Calculated properties

Compound & Symmetry & System & Theory & Remark & Result & experimental value \\
\hline
Ti4ZnInN2 & P-6m2 & -2% uniaxial strain along [1-100] & r²SCAN & without LO-TO splitting & highest zone-center phonon 617 cm-1 & - \\
Ag$_3$BiSe$_4$ (silver bismuth selenide) & P-43m & - & BLYP & - & volume 31.3 Å³/atom & - \\
Rb-Cd-Zn-Bi compound Rb$_2$CdZnBi$_2$ & P-6m2 & - & GGA-PBEsol & - & calculated band gap 0.00 eV & - \\
LaFClI & R3m & -1.5% biaxial strain in the (0001) plane & r²SCAN+D3(BJ) & without LO-TO splitting & highest zone-center phonon 331 cm-1 & - \\
Au$_2$KCs$_3$AsP & Pm & - & GGA-PBEsol & - & hole mass (harmonic mean over directions) 1.390 m_e; shear modulus (Hill average) 6.97 GPa; Young's modulus (Hill average) 18.64 GPa; highest zone-centre vibration of the computed cell 295.7 cm⁻¹; energy of mixing from Cs3KAu2P2 and Cs3KAu2As2 in the Pm structure 2.202 meV/atom; Poisson's ratio (Hill average) 0.338 & - \\
NbPtSi2 & P4/nmm & on the lattice of NbNiSi2 & PET-OMat-S (machine-learned potential) & without LO-TO splitting & highest zone-center phonon 377 cm-1 & - \\
MnZn$_3$Te$_4$ (manganese zinc telluride) & P-42m & -1.6% biaxial strain in the (110) plane & PBEsol+DMFT & - & largest lasting moment of a d shell in the paramagnet 4.807 μB; largest instantaneous moment of a d shell 4.827 μB & - \\
Pt2Si & I4/mmm & -1.2% biaxial strain in the (100) plane & BLYP & - & volume 16.6 Å³/atom & unstrained Pt2Si (I4/mmm): volume 15.49 Å³/atom (diffraction) \\
ZrTi$_2$Si$_6$ (zirconium titanium silicide) & C222 & - & PET-MAD-S 1.6 (machine-learned potential) & without LO-TO splitting & highest zone-center phonon 367 cm-1 & - \\
CaSiAs2 & I-42d & - & TPSS & - & volume 24.1 Å³/atom & - \\
SnMoS$_4$ (tin molybdenum sulfide) & Pm & - & r²SCAN+D3(BJ) & - & mean distance from the Sn site to its 6 nearest neighbours 2.630 Å & - \\
WIn2PO8 & Cmmm & - & TPSS & - & density of states within about 0.4 eV of the Fermi level 0.205 states/eV per atom & - \\
Zr-Ti-Zn compound ZrTiZn$_{10}$ & C2/m & - & r²SCAN & - & density of states within about 0.4 eV of the Fermi level 0.396 states/eV per atom; highest zone-centre vibration of the computed cell 253.8 cm⁻¹; energy of mixing from TiZn5 and ZrZn5 in the Cmmm structure 6.715 meV/atom & - \\
Ga5N3As2 & R3m & - & r²SCAN & without LO-TO splitting & highest zone-center phonon 644 cm-1 & - \\
CdSbP & C2 & +1% uniaxial strain along [100] & MACE-MPA-0 (machine-learned potential) & - & volume 28.0 Å³/atom & - \\
La3CuSnSe7 & P63, #173 & (0001) in-plane biaxial strain of +1.2% & GGA-PBEsol & - & calculated band gap 1.17 eV & - \\
Sn$_2$S$_3$Se & P-1 & - & r²SCAN+D3(BJ) & - & lowest optical phonon at the zone centre (negative if imaginary) 69.30 cm⁻¹ & - \\
SiGe & Pmma & - & r²SCAN & - & longest distance from Ge to its first shell of neighbours 2.438 Å & - \\
Ca-Ti-Nb-Ir compound CaTiNbIr$_2$ & I-4m2 & - & GGA-PBEsol & - & bulk modulus 151 GPa & - \\
Ga5PAs4 & I-4m2 & +1.6% biaxial strain in the (001) plane & GFN1-xTB (tight binding) & - & energy relative to the unstrained cell 3.076 meV/atom; mean in-plane stress, positive in tension 1.299 GPa & - \\
C$_2$NbMo$_3$ & P-3m1 & - & GGA-PBEsol & - & bulk modulus 275 GPa & - \\
CsH2SI & Pmma & - & r²SCAN & - & electron effective mass 0.47 m_e & - \\
MgBi$_2$O$_6$ (magnesium bismuth oxide) & P-31m & - & HSE & - & calculated band gap 2.14 eV & MgBi2O6 (P42/mnm): band gap 1.8 eV (approximate, n-type conducting) \\
Ta-Nb-Co-Ag compound TaNbCo$_3$Ag & R3m & - & HSE & - & density of states within about 0.2 eV of the Fermi level 0.341 states/eV per atom & - \\
Ni-Pt-Mn compound Ni$_2$PtMn & P4/mmm & - & optB88-vdW & - & volume 12.6 Å³/atom & - \\
Zn-Cu compound ZnCu$_7$ & Fm-3m & - & GGA-PBEsol & - & formation energy -0.04 eV/atom & - \\
In3AlAs2P2 & Fmm2 & - & r²SCAN & - & density 4.739 g/cm³; mean distance to the nearest neighbour 2.473 Å; lattice constant a 8.317 Å; lattice constant b 8.347 Å; lattice constant c 11.77 Å; mean distance from the P site to its 4 nearest neighbours 2.525 Å & - \\
NbV2Pd3 & P4/mmm & - & MACE-MPA-0 (machine-learned potential) & - & formation energy -0.23 eV/atom & - \\
fcc Zr & - & - & EAM (force field) & - & volume 23.3 Å³/atom & Zr (Im-3m): volume 23.72 Å³/atom (diffraction) \\
HfAu5Al & P4/mmm & - & SevenNet-0 (machine-learned potential) & doubtful: it relaxed to a cell whose proportions differ from the given one's by over 8% & volume 18.6 Å³/atom & - \\
Zn$_2$MgSSe$_2$ & P3m1 & on the lattice of MgCd2SSe2 & GGA-PBEsol & - & calculated smallest direct gap 1.057 eV & - \\
Ta-W-Al compound Ta$_2$W$_2$Al & I4/mmm & - & PET-OMat-S (machine-learned potential) & without LO-TO splitting & highest zone-center phonon 314 cm-1 & - \\